With HSE06, we obtain for a freestanding sheet of GeBiSbTe₄ (uniaxial strain ε_yy = +1%, y in-plane and ⊥ shortest lattice vector) a computed direct band gap of 0.752 eV.
With LDA, we obtain for MgZnO2 in P3m1 a computed direct band gap of 1.820 eV. In experiments on MgZnO2 (alloy, P63mc), the band gap is 4.5 eV (film).
With HSE06@PBE, we obtain for ordered GaAs₀.₈Sb₀.₂ in Cm (+3% strain applied along the [010] axis) (remark: doubtful: a single step from semilocal orbitals may not be sound here) a computed direct band gap of 0.670 eV.
With LDA (VWN), we obtain for Sc₂Ge₂Te₅ in P3̄m1 a computed direct band gap of 0.794 eV.
With PBE, we obtain for a freestanding sheet of MoTe₂ (ε_biax = +0.5% in plane) a computed direct band gap of 0.974 eV.
Calculations on Ga2PAs in F-43m with WC yield a computed direct band gap of 0.986 eV. When GaP0.5As0.5 (alloy, F-43m) is measured, the smallest direct gap is 2.04 eV (polycrystal, 1e+17 carriers per cm³, 300 K, electroreflectance).
Calculations on Al3InO6 in Pc with RPBE yield a computed direct band gap of 3.748 eV.
With PBE+U, we obtain for TaNb2VO10 in Pm (at 3 GPa) a computed direct band gap of 1.471 eV.
With HSE06@PBE, we obtain for a freestanding sheet of MoSTe (-1% uniaxial strain along the shortest lattice vector) a computed direct band gap of 1.905 eV.
With HSE06@PBE, we obtain for thortveitite-type In₂Si₂O₇ (+2.4% strain applied along the [100] axis) a computed direct band gap of 4.662 eV.
With HSE06, we obtain for ordered Si₀.₅Ge₀.₅ in P3m1 a computed direct band gap of 1.648 eV.
With HSE06@PBE, we obtain for GaInO₃ in R3c a computed direct band gap of 3.009 eV. Experiment gives GaInO3 (β-Ga2O3 type, C2/m) a band gap of 3.3 eV (approximate).